Computed values

| Compound | Space group | System | Functional | Remark | Result | experiment |
|---|---|---|---|---|---|---|
| tetragonal PbCdSn2Sb4 (lead cadmium tin antimonide) | No. 82 | - | LDA | - | electronic density of states near the Fermi level (within about 0.2 eV) 0.454 states/eV per atom | - |
| C54 TiGe2 | Fddd | - | HSEsol | - | average volume per atom 15 A^3/atom | volume 15.97 Å³/atom (diffraction) |
| hexagonal Zn4Pt2GaSi (zinc platinum gallium silicide) | No. 187 | - | r2SCAN | - | formation enthalpy -0.4 eV atom⁻¹ | - |
| tetragonal Li4Rb2KCsTe4 | No. 107 | +1.5% biaxial strain in (001), no Poisson relaxation | DD-PBE0 | - | calculated E_gap 3.6 eV | - |
| tetragonal AuSbAs2 | No. 122 | - | HISS | - | average volume per atom 26 A^3/atom | - |
| cubic WV intermetallic | No. 221 | - | HSE06 | - | average volume per atom 14 A^3/atom | - |
| LaCu4Ag2 | I4/mmm | - | PET-OMAD-S (machine-learned potential) | without LO-TO splitting | ω_max(Γ) 250 1/cm | - |
| tetragonal Cu2InO4 (copper indium oxide) | No. 88 | - | r2SCAN | - | lowest zone-center optical phonon frequency (negative if imaginary) 101.2 1/cm | - |